pyrochlore Y2Ti2O7 in Fd-3m
functional: BLYP
remark: without LO-TO splitting
highest-frequency Γ mode without LO–TO splitting: 734 cm-1

ilmenite-type NiO3Ti
functional: PBEsol, harmonic, on the crystal relaxed again in that
remark: without LO-TO splitting
highest-frequency Γ mode without LO–TO splitting: 653 cm-1
experiment: highest zone-centre phonon = 705 cm⁻¹ (powder, Raman spectroscopy)

Nb2AlC MAX phase in P63/mmc
functional: BLYP
remark: without LO-TO splitting
highest-frequency Γ mode without LO–TO splitting: 589 cm-1

HoPO4 in I41/amd
functional: revTPSS
remark: without LO-TO splitting
highest-frequency Γ mode without LO–TO splitting: 1039 cm-1
experiment: highest zone-centre phonon = 1055 cm⁻¹ (295 K, micro-Raman)

γ-CuI in F-43m
functional: r2SCAN+D3
remark: without LO-TO splitting
highest-frequency Γ mode without LO–TO splitting: 138 cm-1
experiment: highest zone-centre phonon = 126 cm⁻¹ (300 K, inelastic neutron scattering)

3R-CuGaO2
functional: BLYP
remark: without LO-TO splitting
highest-frequency Γ mode without LO–TO splitting: 655 cm-1
experiment: highest zone-centre phonon = 729 cm⁻¹ (rhombohedral delafossite, Raman spectroscopy)

chalcopyrite AgGaTe2
functional: PET-OMAD, harmonic, on a structure that the potential relaxed and DFT didn't
remark: without LO-TO splitting
highest-frequency Γ mode without LO–TO splitting: 199 cm-1

monoclinic KO8W2Yb
functional: r2SCAN+rVV10
remark: without LO-TO splitting
highest-frequency Γ mode without LO–TO splitting: 939 cm-1

1T-S2Zr in P-3m1
functional: LDA
remark: without LO-TO splitting
highest-frequency Γ mode without LO–TO splitting: 326 cm-1
experiment: highest zone-centre phonon = 335 cm⁻¹ (Raman at room temperature)

wurtzite GaN
functional: revPBE
remark: without LO-TO splitting
highest-frequency Γ mode without LO–TO splitting: 646 cm-1
experiment: highest zone-centre phonon = 692 cm⁻¹ (300 K, inelastic x-ray scattering)

scheelite-type MoO4Pb
functional: r2SCAN+D3
remark: D3 may have made this false; without LO-TO splitting
highest-frequency Γ mode without LO–TO splitting: 887 cm-1
experiment: highest zone-centre phonon = 866 cm⁻¹ (powder, Raman)

inverse spinel Fe2NiO4 in Imma
functional: r2SCAN+U, harmonic
remark: without LO-TO splitting
highest-frequency Γ mode without LO–TO splitting: 701 cm-1
experiment: Fe2NiO4 (alloy, Fd-3m): highest zone-centre phonon = 705 cm⁻¹ (295 K, polarized Raman)